Computed values

RuAl2 [I4/mmm], (001) surface, 4.2 Å film
functional: PBEsol
workfunction: 3.5 eV

Pb5Sn2S7 [P-1], (001) surface, 9.2 Å film
functional: HSE06
calculated minimum direct energy gap: 1.184 eV

BGO (Bi₄Ge₃O₁₂), Ru dopant on a Bi site, site fraction 1/8
functional: r2SCAN
unit-cell edge length a: 10.43 angstrom
⟨d⟩ from the doped site to its 3 NNs: 1.963 angstrom
relative change in volume per atom: -3.258 %

NbP₂Si₂Ta [P4mm]
functional: r2SCAN
DOS near EF (about ±0.4 eV): 0.212 states/eV per atom

Ir₄NiRh₅(110) surface [P4/mmm], film 3.8 angstroms in thickness
functional: PBEsol
workfunction: 5.5 eV

titanite-type AlCaFO₄Si
functional: SevenNet-l3i5 (machine-learned potential)
formation energy: -3.2 eV atom⁻¹
experiment: formation enthalpy = -2728 kJ/mol (298.15 K, thermodynamic retrieval using the calorimetric entropy)

AlLaZn(001) surface [C2/m], film 10.9 angstroms in thickness
functional: r2SCAN+SOC
remark: doubtful: it includes the strain energy of another functional's geometry
surface energy γ: 0.8 J m⁻²

As₂Ba [Pc], Pb dopant on an As site (site 4 of 6), site fraction 1/24
functional: BEEF-vdW
net magnetic moment of the simulation cell (spin only): 0.997 μ_B
maximum local spin moment: 0.163 μ_B

Ta₇W₅ [Cmmm], neutral W-on-Ta antisite defect (next to 8 Ta), cell size N_atoms = 24
functional: mBEEF
DOS near EF (about ±0.4 eV): 0.771 states/eV per atom

Ag2TeS2Se [Cmc21]
functional: PET-OMAD-S (machine-learned potential)
atomic volume: 26 Å^3/atom

CTeY₃ [Cmcm], Gd dopant on an Y site (14-fold site), site fraction 1/18
functional: r2SCAN
spin polarisation near the Fermi level: -1.74 %
maximum local spin moment: 6.932 μ_B

PS₂Sc₄Si, slab cut parallel to the (100) plane, thickness ~10 Å, In replacing the outermost Sc atoms
functional: HSE06
calculated Eg: 0.0 eV